DFT results

Q: What does rev-vdW-DF2 give for a free-standing 2D crystal of VSn2Se6 [P-31m] (1 layer)?
A: The WF is 6.0 eV.

Q: What does HISS give for FrKI2 [R-3m]?
A: The calculated lowest direct bandgap is 4.925 eV and the hole conductivity effective mass (directional harmonic mean) is 1.202 m_e.

Task: estimate the WC result for the point defect Pt_{B} (site 2 of 4) in β-B3Si (1 in 24).
Answer: calculated widest band gap in the vicinity of the Fermi level 0.363 eV and calculated gap between the highest occupied and lowest unoccupied levels 0.000 eV
In the lab, undoped B3Si (Imma) shows a band gap of 2.0 eV (diffuse reflectance).

Task: estimate the HISS result for the point defect Ar_{i}^{×} in BaCa2LaCu [P4/mmm] (30-atom cell).
Answer: electronic density of states near the Fermi level (within about 0.4 eV) 0.859 states/eV per atom

Task: estimate the TM result for a film, in (100) orientation, of NbIr2Cu (about 8 Å thick ({110} on the underlying tetragonal axes), with Ag for the outermost Cu).
Answer: electronic density of states near the Fermi level (within about 0.2 eV) 0.813 states/eV per atom

Q: What does PBE0 give for Li2CrF6 [P4_2/mnm] (remark: doubtful)?
A: The calculated widest band gap in the vicinity of the Fermi level is 3.920 eV.

Task: estimate the rMS-RPBEl result for the (001) surface plane of HfSn2SiO8 [Immm] (10.0 Å film).
Answer: IP 6.7 eV

Task: estimate the r2SCAN+SOC result for the (11-20) surface of BaPd2Ga [P63/mmc] (8.8 Å film).
Answer: calculated band gap Eg 0.0 eV

Q: What does DFT-r2SCAN give for a neutral As vacancy (site 4 of 4) in Ga2AlBAs4 [Cm] (48-atom cell)?
A: The maximum host-atom displacement is 0.512 Å.

Task: estimate the DFT (LDA) result for Si substituting for Al in Nb2CuAl3 [R-3m] (1 in 12) (remark: doubtful: it includes the strain energy of another functional's geometry).
Answer: substitution energy E_sub -0.2 eV

Q: What does DFT-HSE06 give for a neutral Ir-on-Mg antisite (next to 2 Ir and 7 Mg) in Mg6Ir [Cmcm] (42-atom cell, Ir-rich) (remark: doubtful: it includes the strain energy of another functional's geometry)?
A: The defect formation enthalpy ΔHf is 0.3 eV.

Q: What does DFT-PBEsol give for the (110) surface plane of HfCrRuAl [F-43m] (19.8 Å film)?
A: The WF is 4.4 eV.

Task: estimate the DFT-PBEsol result for the point defect Sn_{Ti} in barium titanium oxide (BaTiO3) [Amm2] (1 in 8).
Answer: calculated widest band gap in the vicinity of the Fermi level 2.367 eV and calculated gap between the highest occupied and lowest unoccupied levels 2.367 eV
As measured, undoped BaTiO3 (P4mm) has a band gap of 3.55 eV (polycrystal, optical band gap).

Task: estimate the DFT-HSE06 result for NaTl2AlF6 [Fm-3m].
Answer: calculated lowest direct bandgap 5.679 eV

Q: What does DFT-HSE06 give for SnZnO2 [Pm]?
A: The calculated band gap Eg is 1.8 eV.

Q: What does DFT-r2SCAN give for the (010) surface plane of LaYPd2In4 [Amm2] (6.8 Å film)?
A: The electronic density of states near the Fermi level (within about 0.2 eV) is 0.666 states/eV per atom.

Q: What does r2SCAN+SOC give for the point defect Sn_{Ti}^{×} (next to 1 Sn and 11 Ti) in Ti8Sn [I4/mmm] (27-atom cell)?
A: The electronic density of states near the Fermi level (within about 0.4 eV) is 1.152 states/eV per atom.

Q: What does EV93 give for rock-salt zinc(II) selenide?
A: The calculated band gap Eg is 0.0 eV.
When ZnSe (F-43m) is measured, the band gap is 2.58 eV (298 K, direct).

Task: estimate the HSE12 result for the (100) surface of La4InTe3 [I4/mmm] (9.6 Å film).
Answer: WF 3.1 eV

Task: estimate the HSEsol result for the (100) surface of Ag2GeSTe2 [Cmc21] (13.0 Å film).
Answer: calculated lowest direct bandgap 1.145 eV

Q: What does HISS give for the (100) surface plane of Nb8Ni [I4/mmm] (14.3 Å film)?
A: The electronic density of states near the Fermi level (within about 0.2 eV) is 0.770 states/eV per atom.

Task: estimate the DFT-HSE06 result for the point defect Ti_{i}^{×} in TiNi3Si4 [Pm] (32-atom cell, from the pure elements) (remark: doubtful: it includes the strain energy of another functional's geometry).
Answer: defect formation enthalpy ΔHf -0.7 eV

Task: estimate the r2SCAN+rVV10+SOC result for the point defect Al_{Zn} in Ti2Pt3Zn2 [R-3m] (1 in 8).
Answer: substitution energy E_sub -0.5 eV

Q: What does DFT (LDA) give for Cs4LiAg3Ti2Te8 [C2]?
A: The calculated band gap Eg is 1.0 eV.